Calculated properties

Bi2 Mn1 O4 (P4/ncc) was studied in PBE+U, where its volume equals 16.8 Å³/atom. cubic perovskite strontium stannate was studied in r2SCAN, where its volume equals 13.5 Å³/atom. Experiment gives SrSnO3 (Pnma) a volume of 13.07 Å³/atom (diffraction). S2 Sn1 Te2 W1 (Imm2) (+0.5% (100) biaxial strain) was studied in PET-OMat-S (machine-learned potential), where its volume equals 30.2 Å³/atom. lanthanum yttrium oxide (P3m1) ([0001] axis strained uniaxially by +0.75%) was studied in PBEsol, where its volume equals 14.7 Å³/atom.